Formula  Symmetry  experimental value  Method  Volume per atom [Å^3/atom]
SmRhGe (samarium rhodium germanide)  Pnma  -  PBE  19.7
CrNi2H2 (chromium nickel hydride)  C2/m  -  r²SCAN  7.8
SrAu3Zn2  P6/mmm  -  r²SCAN  20.1
MnCO3  P6_322  MnCO3 (R-3c): volume 10.29 Å³/atom (295 K, diffraction)  r2SCAN+U  10.6
KVF3 (potassium vanadium fluoride)  I4/mcm  KVF3 (Pm-3m): volume 14.10 Å³/atom (diffraction)  r2SCAN+U  14.1
BaHgCrF4 (barium mercury chromium fluoride)  Cccm  -  r2SCAN+U  20.1
LuAcS3 (lutetium actinium sulfide)  Pnma  -  r2SCAN+rVV10  23.6
TaW4Sb4 (tantalum tungsten antimonide)  I4/m  -  r²SCAN  20.0